BeCa2As2 (space group Ibam), temperature: 300
functional: Boltzmann equation in PET-MAD, on a structure that the potential relaxed and DFT didn't
Tr(κL)/3 at room temperature (BTE, ML interatomic potential): 4.13 W m⁻¹ K⁻¹
MLIP-BTE lattice thermal conductivity κL in the best-conducting direction at room temperature: 4.46 W m⁻¹ K⁻¹
lowest directional lattice thermal conductivity at room temperature from the Boltzmann transport equation with a machine-learning interatomic potential: 3.53 W m⁻¹ K⁻¹
κL,max/κL,min at room temperature (MLIP, BTE): 1.27
directionally averaged lattice thermal conductivity κL of the isotopically pure crystal at room temperature from the phonon BTE with an ML potential: 4.17 W m⁻¹ K⁻¹
phonon ⟨Γ/ω⟩ at room temperature (MLIP, BTE): 1.0 %

BeCaF4 (space group I41/a), temperature: 300
functional: Boltzmann equation in PET-MAD, on a structure that the potential relaxed and DFT didn't
Tr(κL)/3 at room temperature (BTE, ML interatomic potential): 5.15 W m⁻¹ K⁻¹
MLIP-BTE lattice thermal conductivity κL in the best-conducting direction at room temperature: 5.85 W m⁻¹ K⁻¹
lowest directional lattice thermal conductivity at room temperature from the Boltzmann transport equation with a machine-learning interatomic potential: 3.75 W m⁻¹ K⁻¹
κL,max/κL,min at room temperature (MLIP, BTE): 1.56
directionally averaged lattice thermal conductivity κL of the isotopically pure crystal at room temperature from the phonon BTE with an ML potential: 5.16 W m⁻¹ K⁻¹
phonon ⟨Γ/ω⟩ at room temperature (MLIP, BTE): 2.1 %

ThK2P2 (space group P-3m1), temperature: 300
functional: Boltzmann equation in PET-MAD, on a structure that the potential relaxed and DFT didn't
Tr(κL)/3 at room temperature (BTE, ML interatomic potential): 3.31 W m⁻¹ K⁻¹
MLIP-BTE lattice thermal conductivity κL in the best-conducting direction at room temperature: 4.33 W m⁻¹ K⁻¹
lowest directional lattice thermal conductivity at room temperature from the Boltzmann transport equation with a machine-learning interatomic potential: 1.27 W m⁻¹ K⁻¹
κL,max/κL,min at room temperature (MLIP, BTE): 3.42
directionally averaged lattice thermal conductivity κL of the isotopically pure crystal at room temperature from the phonon BTE with an ML potential: 3.32 W m⁻¹ K⁻¹
phonon ⟨Γ/ω⟩ at room temperature (MLIP, BTE): 1.8 %

ZrRaO3 (space group Pm-3m), temperature: 300
functional: Boltzmann equation in PET-MAD (on a structure that the potential relaxed and DFT didn't)
Tr(κL)/3 at room temperature (BTE, ML interatomic potential): 5.80 W m⁻¹ K⁻¹
MLIP-BTE lattice thermal conductivity κL in the best-conducting direction at room temperature: 5.80 W m⁻¹ K⁻¹
lowest directional lattice thermal conductivity at room temperature from the Boltzmann transport equation with a machine-learning interatomic potential: 5.80 W m⁻¹ K⁻¹
κL,max/κL,min at room temperature (MLIP, BTE): 1.00
directionally averaged lattice thermal conductivity κL of the isotopically pure crystal at room temperature from the phonon BTE with an ML potential: 5.80 W m⁻¹ K⁻¹
phonon ⟨Γ/ω⟩ at room temperature (MLIP, BTE): 2.9 %

rutile HfO2, temperature: 300
functional: Boltzmann equation in PET-OMAD (on a structure that the potential relaxed and DFT didn't)
Tr(κL)/3 at room temperature (BTE, ML interatomic potential): 19.99 W m⁻¹ K⁻¹
experiment: HfO2 (monoclinic, P21/c): thermal conductivity = 1.14 W/(m K)

In3Er2TlO9 (space group P63cm), temperature: 300
functional: Boltzmann equation in PET-OMat, on a structure that the potential relaxed and DFT didn't
Tr(κL)/3 at room temperature (BTE, ML interatomic potential): 2.41 W m⁻¹ K⁻¹
MLIP-BTE lattice thermal conductivity κL in the best-conducting direction at room temperature: 3.08 W m⁻¹ K⁻¹
lowest directional lattice thermal conductivity at room temperature from the Boltzmann transport equation with a machine-learning interatomic potential: 2.07 W m⁻¹ K⁻¹
κL,max/κL,min at room temperature (MLIP, BTE): 1.49
directionally averaged lattice thermal conductivity κL of the isotopically pure crystal at room temperature from the phonon BTE with an ML potential: 2.48 W m⁻¹ K⁻¹
phonon ⟨Γ/ω⟩ at room temperature (MLIP, BTE): 3.5 %

Ba3GeTe (space group Pnma), temperature: 300
functional: Boltzmann equation in PET-MAD, on a structure that the potential relaxed and DFT didn't
Tr(κL)/3 at room temperature (BTE, ML interatomic potential): 0.68 W m⁻¹ K⁻¹
MLIP-BTE lattice thermal conductivity κL in the best-conducting direction at room temperature: 0.91 W m⁻¹ K⁻¹
lowest directional lattice thermal conductivity at room temperature from the Boltzmann transport equation with a machine-learning interatomic potential: 0.52 W m⁻¹ K⁻¹
κL,max/κL,min at room temperature (MLIP, BTE): 1.76
directionally averaged lattice thermal conductivity κL of the isotopically pure crystal at room temperature from the phonon BTE with an ML potential: 0.69 W m⁻¹ K⁻¹
phonon ⟨Γ/ω⟩ at room temperature (MLIP, BTE): 3.1 %

MgI2 (space group Pbcn), temperature: 300
functional: Boltzmann equation in PET-OMAD, on a structure that the potential relaxed and DFT didn't
Tr(κL)/3 at room temperature (BTE, ML interatomic potential): 0.99 W m⁻¹ K⁻¹
MLIP-BTE lattice thermal conductivity κL in the best-conducting direction at room temperature: 1.08 W m⁻¹ K⁻¹
lowest directional lattice thermal conductivity at room temperature from the Boltzmann transport equation with a machine-learning interatomic potential: 0.86 W m⁻¹ K⁻¹
κL,max/κL,min at room temperature (MLIP, BTE): 1.26
directionally averaged lattice thermal conductivity κL of the isotopically pure crystal at room temperature from the phonon BTE with an ML potential: 0.99 W m⁻¹ K⁻¹
phonon ⟨Γ/ω⟩ at room temperature (MLIP, BTE): 5.9 %

cristobalite-type BPO4, temperature: 300
functional: Boltzmann equation in PET-MAD (on a structure that the potential relaxed and DFT didn't)
Tr(κL)/3 at room temperature (BTE, ML interatomic potential): 46.30 W m⁻¹ K⁻¹
MLIP-BTE lattice thermal conductivity κL in the best-conducting direction at room temperature: 48.80 W m⁻¹ K⁻¹
lowest directional lattice thermal conductivity at room temperature from the Boltzmann transport equation with a machine-learning interatomic potential: 41.2 W m⁻¹ K⁻¹
κL,max/κL,min at room temperature (MLIP, BTE): 1.18
directionally averaged lattice thermal conductivity κL of the isotopically pure crystal at room temperature from the phonon BTE with an ML potential: 46.50 W m⁻¹ K⁻¹
phonon ⟨Γ/ω⟩ at room temperature (MLIP, BTE): 0.7 %

WBe3N4 (space group I-42m), temperature: 300
functional: Boltzmann equation in PET-MAD, on a structure that the potential relaxed and DFT didn't
Tr(κL)/3 at room temperature (BTE, ML interatomic potential): 52.72 W m⁻¹ K⁻¹
MLIP-BTE lattice thermal conductivity κL in the best-conducting direction at room temperature: 54.52 W m⁻¹ K⁻¹
lowest directional lattice thermal conductivity at room temperature from the Boltzmann transport equation with a machine-learning interatomic potential: 49.12 W m⁻¹ K⁻¹
κL,max/κL,min at room temperature (MLIP, BTE): 1.11
directionally averaged lattice thermal conductivity κL of the isotopically pure crystal at room temperature from the phonon BTE with an ML potential: 54.72 W m⁻¹ K⁻¹
phonon ⟨Γ/ω⟩ at room temperature (MLIP, BTE): 0.4 %

CuK2P (space group Cmcm), temperature: 300
functional: Boltzmann equation in PET-OMAD (on a structure that the potential relaxed and DFT didn't)
Tr(κL)/3 at room temperature (BTE, ML interatomic potential): 1.70 W m⁻¹ K⁻¹
MLIP-BTE lattice thermal conductivity κL in the best-conducting direction at room temperature: 1.80 W m⁻¹ K⁻¹
lowest directional lattice thermal conductivity at room temperature from the Boltzmann transport equation with a machine-learning interatomic potential: 1.50 W m⁻¹ K⁻¹
κL,max/κL,min at room temperature (MLIP, BTE): 1.26
directionally averaged lattice thermal conductivity κL of the isotopically pure crystal at room temperature from the phonon BTE with an ML potential: 1.70 W m⁻¹ K⁻¹
phonon ⟨Γ/ω⟩ at room temperature (MLIP, BTE): 3.8 %

α-UNa2O4, temperature: 300
functional: Boltzmann equation in PET-OMat, on a structure that the potential relaxed and DFT didn't
Tr(κL)/3 at room temperature (BTE, ML interatomic potential): 2.98 W m⁻¹ K⁻¹
MLIP-BTE lattice thermal conductivity κL in the best-conducting direction at room temperature: 5.88 W m⁻¹ K⁻¹
lowest directional lattice thermal conductivity at room temperature from the Boltzmann transport equation with a machine-learning interatomic potential: 1.49 W m⁻¹ K⁻¹
κL,max/κL,min at room temperature (MLIP, BTE): 3.94
directionally averaged lattice thermal conductivity κL of the isotopically pure crystal at room temperature from the phonon BTE with an ML potential: 2.99 W m⁻¹ K⁻¹
phonon ⟨Γ/ω⟩ at room temperature (MLIP, BTE): 4.5 %

Sm2MgCuAs3 (space group P63mc), temperature: 300
functional: Boltzmann equation in PET-OMat, on a structure that the potential relaxed and DFT didn't
Tr(κL)/3 at room temperature (BTE, ML interatomic potential): 4.59 W m⁻¹ K⁻¹
MLIP-BTE lattice thermal conductivity κL in the best-conducting direction at room temperature: 5.63 W m⁻¹ K⁻¹
lowest directional lattice thermal conductivity at room temperature from the Boltzmann transport equation with a machine-learning interatomic potential: 2.49 W m⁻¹ K⁻¹
κL,max/κL,min at room temperature (MLIP, BTE): 2.26
directionally averaged lattice thermal conductivity κL of the isotopically pure crystal at room temperature from the phonon BTE with an ML potential: 4.66 W m⁻¹ K⁻¹
phonon ⟨Γ/ω⟩ at room temperature (MLIP, BTE): 1.3 %

Cs2SiP2 (space group Ibam), temperature: 300
functional: Boltzmann equation in PET-MAD, on a structure that the potential relaxed and DFT didn't
Tr(κL)/3 at room temperature (BTE, ML interatomic potential): 1.95 W m⁻¹ K⁻¹
MLIP-BTE lattice thermal conductivity κL in the best-conducting direction at room temperature: 4.66 W m⁻¹ K⁻¹
lowest directional lattice thermal conductivity at room temperature from the Boltzmann transport equation with a machine-learning interatomic potential: 0.44 W m⁻¹ K⁻¹
κL,max/κL,min at room temperature (MLIP, BTE): 10.60
directionally averaged lattice thermal conductivity κL of the isotopically pure crystal at room temperature from the phonon BTE with an ML potential: 1.96 W m⁻¹ K⁻¹
phonon ⟨Γ/ω⟩ at room temperature (MLIP, BTE): 2.7 %

TaGaZn2N4 (space group I-4), temperature: 300, grain: 20
functional: Boltzmann equation in PET-OMAD (on a structure that the potential relaxed and DFT didn't)
Tr(κL)/3 at room temperature (BTE, ML interatomic potential): 38.70 W m⁻¹ K⁻¹
MLIP-BTE lattice thermal conductivity κL in the best-conducting direction at room temperature: 40.30 W m⁻¹ K⁻¹
lowest directional lattice thermal conductivity at room temperature from the Boltzmann transport equation with a machine-learning interatomic potential: 37.9 W m⁻¹ K⁻¹
κL,max/κL,min at room temperature (MLIP, BTE): 1.06
directionally averaged lattice thermal conductivity κL of the isotopically pure crystal at room temperature from the phonon BTE with an ML potential: 41.10 W m⁻¹ K⁻¹
phonon ⟨Γ/ω⟩ at room temperature (MLIP, BTE): 0.6 %

InBi2NaO6 (space group P3), temperature: 300
functional: Boltzmann equation in PET-MAD, on a structure that the potential relaxed and DFT didn't
Tr(κL)/3 at room temperature (BTE, ML interatomic potential): 1.34 W m⁻¹ K⁻¹
directionally averaged lattice thermal conductivity κL of the isotopically pure crystal at room temperature from the phonon BTE with an ML potential: 1.34 W m⁻¹ K⁻¹
phonon ⟨Γ/ω⟩ at room temperature (MLIP, BTE): 5.5 %
relative coherence contribution to the lattice thermal conductivity at room temperature (BTE, machine-learned potential): 38 %
relative weight of the four-phonon channel in the scattering of phonons that carry heat, from MLIP-based Boltzmann transport at room temperature: 13 %
Λ50 at room temperature (phonon BTE, MLIP): 14.5 nm

Cu2ThP2 (space group P-3m1), temperature: 300
functional: Boltzmann equation in PET-MAD, on a structure that the potential relaxed and DFT didn't
Tr(κL)/3 at room temperature (BTE, ML interatomic potential): 4.70 W m⁻¹ K⁻¹
MLIP-BTE lattice thermal conductivity κL in the best-conducting direction at room temperature: 6.35 W m⁻¹ K⁻¹
lowest directional lattice thermal conductivity at room temperature from the Boltzmann transport equation with a machine-learning interatomic potential: 1.41 W m⁻¹ K⁻¹
κL,max/κL,min at room temperature (MLIP, BTE): 4.50
directionally averaged lattice thermal conductivity κL of the isotopically pure crystal at room temperature from the phonon BTE with an ML potential: 4.73 W m⁻¹ K⁻¹
phonon ⟨Γ/ω⟩ at room temperature (MLIP, BTE): 2.1 %

Au2BaO4 (space group I41/a), temperature: 300
functional: Boltzmann equation in PET-MAD, on a structure that the potential relaxed and DFT didn't
Tr(κL)/3 at room temperature (BTE, ML interatomic potential): 9.41 W m⁻¹ K⁻¹
MLIP-BTE lattice thermal conductivity κL in the best-conducting direction at room temperature: 9.72 W m⁻¹ K⁻¹
lowest directional lattice thermal conductivity at room temperature from the Boltzmann transport equation with a machine-learning interatomic potential: 9.26 W m⁻¹ K⁻¹
κL,max/κL,min at room temperature (MLIP, BTE): 1.05
directionally averaged lattice thermal conductivity κL of the isotopically pure crystal at room temperature from the phonon BTE with an ML potential: 9.44 W m⁻¹ K⁻¹
phonon ⟨Γ/ω⟩ at room temperature (MLIP, BTE): 1.8 %

RbPN2 (space group I-42d), temperature: 300
functional: Boltzmann equation in PET-MAD, on a structure that the potential relaxed and DFT didn't
Tr(κL)/3 at room temperature (BTE, ML interatomic potential): 7.17 W m⁻¹ K⁻¹
MLIP-BTE lattice thermal conductivity κL in the best-conducting direction at room temperature: 7.24 W m⁻¹ K⁻¹
lowest directional lattice thermal conductivity at room temperature from the Boltzmann transport equation with a machine-learning interatomic potential: 7.03 W m⁻¹ K⁻¹
κL,max/κL,min at room temperature (MLIP, BTE): 1.03
directionally averaged lattice thermal conductivity κL of the isotopically pure crystal at room temperature from the phonon BTE with an ML potential: 7.18 W m⁻¹ K⁻¹
phonon ⟨Γ/ω⟩ at room temperature (MLIP, BTE): 3.6 %

Ag2NaSbO4 (space group P2/c), temperature: 300
functional: Boltzmann equation in PET-MAD, on a structure that the potential relaxed and DFT didn't
Tr(κL)/3 at room temperature (BTE, ML interatomic potential): 1.08 W m⁻¹ K⁻¹
MLIP-BTE lattice thermal conductivity κL in the best-conducting direction at room temperature: 1.52 W m⁻¹ K⁻¹
lowest directional lattice thermal conductivity at room temperature from the Boltzmann transport equation with a machine-learning interatomic potential: 0.85 W m⁻¹ K⁻¹
κL,max/κL,min at room temperature (MLIP, BTE): 1.78
directionally averaged lattice thermal conductivity κL of the isotopically pure crystal at room temperature from the phonon BTE with an ML potential: 1.08 W m⁻¹ K⁻¹
phonon ⟨Γ/ω⟩ at room temperature (MLIP, BTE): 5.7 %

VYO4 (space group I41/a), temperature: 300
functional: Boltzmann equation in PET-MAD, on a structure that the potential relaxed and DFT didn't
Tr(κL)/3 at room temperature (BTE, ML interatomic potential): 7.75 W m⁻¹ K⁻¹
MLIP-BTE lattice thermal conductivity κL in the best-conducting direction at room temperature: 8.57 W m⁻¹ K⁻¹
lowest directional lattice thermal conductivity at room temperature from the Boltzmann transport equation with a machine-learning interatomic potential: 6.10 W m⁻¹ K⁻¹
κL,max/κL,min at room temperature (MLIP, BTE): 1.41
directionally averaged lattice thermal conductivity κL of the isotopically pure crystal at room temperature from the phonon BTE with an ML potential: 7.75 W m⁻¹ K⁻¹
phonon ⟨Γ/ω⟩ at room temperature (MLIP, BTE): 1.5 %
experiment: VYO4 (I41/amd): thermal conductivity = 8.9 W/(m K) (in the basal plane, 295 K, quasi-one-dimensional flash method)

ilmenite KSbO3, temperature: 300
functional: Boltzmann equation in PET-MAD, on a structure that the potential relaxed and DFT didn't
Tr(κL)/3 at room temperature (BTE, ML interatomic potential): 6.22 W m⁻¹ K⁻¹
MLIP-BTE lattice thermal conductivity κL in the best-conducting direction at room temperature: 7.85 W m⁻¹ K⁻¹
lowest directional lattice thermal conductivity at room temperature from the Boltzmann transport equation with a machine-learning interatomic potential: 2.95 W m⁻¹ K⁻¹
κL,max/κL,min at room temperature (MLIP, BTE): 2.66
directionally averaged lattice thermal conductivity κL of the isotopically pure crystal at room temperature from the phonon BTE with an ML potential: 6.25 W m⁻¹ K⁻¹
phonon ⟨Γ/ω⟩ at room temperature (MLIP, BTE): 1.7 %